DFT results

trigonal V2Nb2CN3 [P3m1] was studied in SevenNet-l3i5 (machine-learned potential), where its shear modulus (Hill average) equals 99.62 GPa, its Young's modulus (Hill average) equals 270.3 GPa, its elastic constant C11 equals 448.8 GPa, its elastic constant C12 equals 245.9 GPa, its elastic constant C13 equals 221.9 GPa and its elastic constant C33 equals 565.4 GPa.

Within MACE-MPA-0+D3(BJ) (machine-learned potential), cubic Rh4Sc3YTe4 [P-43m] is found to have a shear modulus (Hill average) of 52.63 GPa, a Young's modulus (Hill average) of 139.7 GPa, a highest zone-centre vibration of the computed cell of 213.8 cm⁻¹, an energy of mixing from ScRhTe and YRhTe in the F-43m structure of 7.208 meV/atom, a Poisson's ratio (Hill average) of 0.327 and a longitudinal speed of sound in a polycrystal of 5.168 km/s.

Within PET-OMAD-S+D3(BJ) (machine-learned potential), rhombohedral PbCsAs [R3m] is found to have a shear modulus (Hill average) of 13.82 GPa, a Young's modulus (Hill average) of 35.20 GPa, an elastic constant C11 of 41.33 GPa, an elastic constant C12 of 22.05 GPa, an elastic constant C13 of 15.89 GPa and an elastic constant C33 of 42.86 GPa.

Within r2SCAN, Ba4GeTeIBr [P2/m] is found to have a shear modulus (Hill average) of 13.38 GPa, a Young's modulus (Hill average) of 33.48 GPa, an energy of mixing from Ba4GeTeI2 and Ba4GeTeBr2 in the P2/m structure of -7.134 meV/atom, a Poisson's ratio (Hill average) of 0.251, a longitudinal speed of sound in a polycrystal of 2.951 km/s and a transverse speed of sound in a polycrystal of 1.700 km/s.

Within SevenNet-0+D3(BJ) (machine-learned potential), In7GaSe5S3 [Pm] is found to have a shear modulus (Hill average) of 13.56 GPa, a Young's modulus (Hill average) of 35.71 GPa and a Poisson's ratio (Hill average) of 0.317.

Within SevenNet-0 (machine-learned potential), hexagonal Sn3NiPd2La3 [P-62m] is found to have a shear modulus (Hill average) of 16.15 GPa, a Young's modulus (Hill average) of 45.51 GPa, an elastic constant C11 of 109.8 GPa, an elastic constant C12 of 72.72 GPa, an elastic constant C13 of 75.06 GPa and an elastic constant C33 of 92.44 GPa.

cubic Rh4Mn4ZrHf3Ge4 [P-43m] was studied in PBEsol, where its shear modulus (Hill average) equals 85.54 GPa, its Young's modulus (Hill average) equals 225.9 GPa, its highest zone-centre vibration of the computed cell equals 259.8 cm⁻¹, its energy of mixing from ZrMnRhGe and HfMnRhGe in the F-43m structure equals -0.370 meV/atom, its Poisson's ratio (Hill average) equals 0.320 and its longitudinal speed of sound in a polycrystal equals 5.351 km/s.

Within r2SCAN, monoclinic CuSi2P3 [Cm] is found to have a shear modulus (Hill average) of 63.50 GPa, a Young's modulus (Hill average) of 158.7 GPa, a Poisson's ratio (Hill average) of 0.249, a longitudinal speed of sound in a polycrystal of 7.596 km/s, a transverse speed of sound in a polycrystal of 4.389 km/s and an elastic Debye temperature of 555.0 K.

Na2LiCa6N3Te3 [C2/m] was studied in PET-OMAD-S+D3(BJ) (machine-learned potential), where its shear modulus (Hill average) equals 49.34 GPa, its Young's modulus (Hill average) equals 115.7 GPa, its highest zone-centre vibration of the computed cell equals 496.1 cm⁻¹, its energy of mixing from LiCa2NTe and NaCa2NTe in the P4/mmm structure equals 1.327 meV/atom, its Poisson's ratio (Hill average) equals 0.172 and its longitudinal speed of sound in a polycrystal equals 5.588 km/s.

Within CHGNet 0.3.0 (machine-learned potential), cubic BaSnO3 [Pm-3m] is found to have a shear modulus (Hill average) of 53.75 GPa, a Young's modulus (Hill average) of 140.2 GPa, a Poisson's ratio (Hill average) of 0.304, a longitudinal speed of sound in a polycrystal of 5.270 km/s, a transverse speed of sound in a polycrystal of 2.796 km/s and an elastic Debye temperature of 379.9 K. In experiments on it, the shear modulus is 99.9 GPa (cubic, ceramic, 298 K, about 95% dense), the Young's modulus is 244 GPa (powder, ultrasonic pulse-echo), the Poisson's ratio is 0.22 (ceramic, 298 K, 95% dense, derived from measured E and G), the longitudinal speed of sound is 6373 m/s (ceramic, 95% dense, ultrasonic pulse-echo), the transverse speed of sound is 3.82 km/s (polycrystal, 95% dense, 295 K, ultrasonic pulse-echo) and the Debye temperature is 497 K (cubic, single crystal, calorimetric, undoped, flux-grown, specific heat).

Within PET-OMAD-S (machine-learned potential), ZnSnBiSb [Cc] is found to have a shear modulus (Hill average) of 17.07 GPa, a Young's modulus (Hill average) of 45.04 GPa, a highest zone-centre vibration of the computed cell of 204.6 cm⁻¹, a Poisson's ratio (Hill average) of 0.319, a longitudinal speed of sound in a polycrystal of 3.117 km/s and a transverse speed of sound in a polycrystal of 1.607 km/s.

cubic GaRh3 [Pm-3m] was studied in PET-OMat-S (machine-learned potential), where its shear modulus (Hill average) equals 61.33 GPa, its Young's modulus (Hill average) equals 167.5 GPa, its elastic constant C11 equals 242.5 GPa, its elastic constant C12 equals 190.7 GPa, its elastic constant C44 equals 107.8 GPa and its Poisson's ratio (Hill average) equals 0.366.

Within PBEsol, triclinic CuMg2As2O8 [P-1] is found to have a shear modulus (Hill average) of 37.85 GPa, a Young's modulus (Hill average) of 96.75 GPa, a largest spin moment on one atom of 0.624 μB, a Poisson's ratio (Hill average) of 0.278, a longitudinal speed of sound in a polycrystal of 5.454 km/s and a transverse speed of sound in a polycrystal of 3.024 km/s.

LiCuHPS4 [P1] was studied in r2SCAN, where its shear modulus (Hill average) equals 17.05 GPa, its Young's modulus (Hill average) equals 43.44 GPa, its highest zone-centre vibration of the computed cell equals 2286 cm⁻¹, its Poisson's ratio (Hill average) equals 0.274, its longitudinal speed of sound in a polycrystal equals 4.533 km/s and its transverse speed of sound in a polycrystal equals 2.530 km/s.

Al4N3P [Pm] was studied in SevenNet-l3i5 (machine-learned potential), where its shear modulus (Hill average) equals 68.03 GPa, its Young's modulus (Hill average) equals 177.7 GPa, its Poisson's ratio (Hill average) equals 0.306, its Vickers hardness (empirical estimate) equals 10.27 GPa, its longitudinal speed of sound in a polycrystal equals 9.007 km/s and its transverse speed of sound in a polycrystal equals 4.762 km/s.

Within r2SCAN, tetragonal CoFeLaB2 [I-4m2] is found to have a shear modulus (Hill average) of 76.33 GPa, a Young's modulus (Hill average) of 193.7 GPa, an elastic constant C11 of 312.0 GPa, an elastic constant C12 of 72.59 GPa, an elastic constant C13 of 77.72 GPa and an elastic constant C33 of 201.5 GPa.

trigonal Al3CuPt [P3m1] was studied in EAM (force field) (remark: doubtful: it relaxed to a cell whose proportions differ from the given one's by over 8%), where its shear modulus (Hill average) equals 12.62 GPa, its Young's modulus (Hill average) equals 36.13 GPa, its elastic constant C11 equals 108.5 GPa, its elastic constant C12 equals 99.77 GPa, its elastic constant C13 equals 59.99 GPa and its elastic constant C33 equals 130.7 GPa.

Within MACE-MPA-0 (machine-learned potential), trigonal TiSi3C4 [P3m1] is found to have a shear modulus (Hill average) of 95.33 GPa, a Young's modulus (Hill average) of 247.0 GPa, an elastic constant C11 of 382.9 GPa, an elastic constant C12 of 136.6 GPa, an elastic constant C13 of 94.06 GPa and an elastic constant C33 of 397.7 GPa.

rhombohedral AlIn6N7 [R3m] was studied in PET-OMat-S (machine-learned potential), where its shear modulus (Hill average) equals 58.77 GPa, its Young's modulus (Hill average) equals 152.6 GPa, its elastic constant C11 equals 215.2 GPa, its elastic constant C12 equals 85.29 GPa, its elastic constant C13 equals 70.09 GPa and its elastic constant C33 equals 253.2 GPa.

Hf2TiWNi2Si6 [Cm] was studied in PET-OMat-S (machine-learned potential), where its shear modulus (Hill average) equals 68.40 GPa, its Young's modulus (Hill average) equals 176.8 GPa, its highest zone-centre vibration of the computed cell equals 382.5 cm⁻¹, its energy of mixing from HfTiNiSi3 and HfWNiSi3 in the Amm2 structure equals -8.680 meV/atom, its Poisson's ratio (Hill average) equals 0.292 and its longitudinal speed of sound in a polycrystal equals 5.376 km/s.

tetragonal CuTiSb [I4/mmm] was studied in PET-OMAD-S (machine-learned potential), where its shear modulus (Hill average) equals 53.83 GPa, its Young's modulus (Hill average) equals 139.7 GPa, its elastic constant C11 equals 187.6 GPa, its elastic constant C12 equals 78.10 GPa, its elastic constant C13 equals 76.48 GPa and its elastic constant C33 equals 196.4 GPa.

Within PET-OMat-S (machine-learned potential), trigonal NaKRb2Cs2As2 [P3m1] is found to have a shear modulus (Hill average) of 5.04 GPa, a Young's modulus (Hill average) of 13.10 GPa, a highest zone-centre vibration of the computed cell of 139.7 cm⁻¹, an energy of mixing from Rb4KNaAs2 and Cs4KNaAs2 in the P-6m2 structure of 5.242 meV/atom, a Poisson's ratio (Hill average) of 0.300 and a longitudinal speed of sound in a polycrystal of 2.354 km/s.

Within PET-OMat-S (machine-learned potential), orthorhombic Al8Cu2Co3 [Cmmm] is found to have a shear modulus (Hill average) of 57.16 GPa, a Young's modulus (Hill average) of 146.7 GPa, a Poisson's ratio (Hill average) of 0.284, a longitudinal speed of sound in a polycrystal of 6.408 km/s, a transverse speed of sound in a polycrystal of 3.522 km/s and an elastic Debye temperature of 480.3 K.

Within WC, cubic Y4CaBaO8 [F-43m] is found to have a shear modulus (Hill average) of 40.76 GPa, a Young's modulus (Hill average) of 109.4 GPa, a highest zone-centre vibration of the computed cell of 573.0 cm⁻¹, a Poisson's ratio (Hill average) of 0.342, a longitudinal speed of sound in a polycrystal of 5.990 km/s and a transverse speed of sound in a polycrystal of 2.934 km/s.

Nb2V3Al [R-3m] was studied in PET-MAD-S 1.6 (machine-learned potential), where its shear modulus (Hill average) equals 51.99 GPa, its Young's modulus (Hill average) equals 139.0 GPa, its elastic constant C11 equals 191.7 GPa, its elastic constant C12 equals 124.2 GPa, its elastic constant C13 equals 94.80 GPa and its elastic constant C33 equals 268.4 GPa.

Within MACE-MPA-0 (machine-learned potential), tetragonal Al3CuNiCo [P4mm] is found to have a shear modulus (Hill average) of 70.61 GPa, a Young's modulus (Hill average) of 184.9 GPa, an elastic constant C11 of 220.2 GPa, an elastic constant C12 of 132.3 GPa, an elastic constant C13 of 138.8 GPa and an elastic constant C33 of 197.5 GPa.

Within EAM (force field), tetragonal Ni4Pt4Fe [I4/mmm] is found to have a shear modulus (Hill average) of 54.70 GPa, a Young's modulus (Hill average) of 150.5 GPa, an elastic constant C11 of 299.1 GPa, an elastic constant C12 of 123.1 GPa, an elastic constant C13 of 178.2 GPa and an elastic constant C33 of 254.2 GPa.

cubic Mn2VAs [Fm-3m] was studied in PET-OMat-S (machine-learned potential), where its shear modulus (Hill average) equals 87.16 GPa, its Young's modulus (Hill average) equals 231.9 GPa, its elastic constant C11 equals 360.1 GPa, its elastic constant C12 equals 161.4 GPa, its elastic constant C44 equals 79.88 GPa and its Poisson's ratio (Hill average) equals 0.330.

Within PET-OMat-S (machine-learned potential), orthorhombic Pt3Pd5Ru [Imm2] is found to have a shear modulus (Hill average) of 61.45 GPa, a Young's modulus (Hill average) of 166.6 GPa, a highest zone-centre vibration of the computed cell of 194.7 cm⁻¹, an energy of mixing from RuPt8 and RuPd8 in the I4/mmm structure of -20.70 meV/atom, a Poisson's ratio (Hill average) of 0.356 and a longitudinal speed of sound in a polycrystal of 4.306 km/s.

monoclinic GaCu2Ca2 [C2/c] was studied in PET-MAD-S 1.6 (machine-learned potential), where its shear modulus (Hill average) equals 24.00 GPa, its Young's modulus (Hill average) equals 62.56 GPa, its Poisson's ratio (Hill average) equals 0.303, its longitudinal speed of sound in a polycrystal equals 4.351 km/s, its transverse speed of sound in a polycrystal equals 2.312 km/s and its elastic Debye temperature equals 281.1 K.

Within optPBE-vdW, monoclinic SiTeI [C2/m] is found to have a shear modulus (Hill average) of 7.96 GPa, a Young's modulus (Hill average) of 20.04 GPa and a Poisson's ratio (Hill average) of 0.259.

orthorhombic AlPd7Ag [Imm2] was studied in MACE-MPA-0 (machine-learned potential), where its shear modulus (Hill average) equals 42.64 GPa, its Young's modulus (Hill average) equals 116.2 GPa, its highest zone-centre vibration of the computed cell equals 201.8 cm⁻¹, its energy of mixing from Pd8Al and Ag8Al in the I4/mmm structure equals -20.22 meV/atom, its Poisson's ratio (Hill average) equals 0.363 and its longitudinal speed of sound in a polycrystal equals 4.342 km/s.